Computed values

* ordered Ga0.75Al0.25P0.5As0.5 (Cm): HSE06@PBE calculated band gap 1.8 eV
* BaPd2PAs (P4mm): DFT-PBE (remark: doubtful: it includes the strain energy of another functional's geometry) energy of formation -0.8 eV per atom
* ordered Mg0.2Zn0.8O (I4/mmm): DFT-PBEsol calculated band gap 1.2 eV [lab value: Mg0.2Zn0.8O (wurtzite, P63mc): band gap 3.58 eV (film, 300 K, UV-Vis transmittance and reflectance)]
* Al3InP2O10 (P1): DFT-PBE (remark: doubtful: it includes the strain energy of another functional's geometry) energy of mixing from In2PO5 and Al2PO5 in the P-1 structure -113.4 meV/atom
* In5AlN6 (P3m1), neutral interstitial aluminum, 36-atom cell, from the pure elements: r2SCAN+D3(BJ) defect formation energy 2.7 eV
* (10-10)-oriented α-NaS surface, 4.4 Å film: DFT-PBE mean distance to the nearest neighbour 2.434 Å, distance between the film's outermost nuclei 2.396 Å, shortest distance between two atoms 2.145 Å
* Na14Mn2O9 (P-3): DFT-PBEsol lattice constant a 6.644 Å, lattice constant c 9.289 Å [lab value: a = 6.669, c = 9.353 Å (diffraction)]
* InGaSSe (R3m): LDA (VWN) mean electron mass 0.11 electron masses
* InGaAlAs3 (Imm2): PET-OMat-S (machine-learned potential) (remark: without LO-TO splitting) top optical phonon 348 cm⁻¹
* (100)-oriented PdNiSi2 surface (Pmn21), 8.5 Å film: r2SCAN+rVV10 density of states within about 0.2 eV of the Fermi level 0.376 states/eV per atom
* YScInAlN4 (Pm): PET-MAD-S 1.6 (machine-learned potential) shear modulus (Hill average) 111.7 GPa, Young's modulus (Hill average) 281.0 GPa, highest zone-centre vibration of the computed cell 680.9 cm⁻¹, energy of mixing from YSc2AlN4 and YIn2AlN4 in the R3m structure 14.62 meV/atom, Poisson's ratio (Hill average) 0.258, longitudinal speed of sound in a polycrystal 7.617 km/s
* IrPtSi2 (P21/m): MACE-MPA-0 (machine-learned potential) shear modulus (Hill average) 91.20 GPa, Young's modulus (Hill average) 238.7 GPa, Poisson's ratio (Hill average) 0.309, longitudinal speed of sound in a polycrystal 5.161 km/s, transverse speed of sound in a polycrystal 2.714 km/s, elastic Debye temperature 367.5 K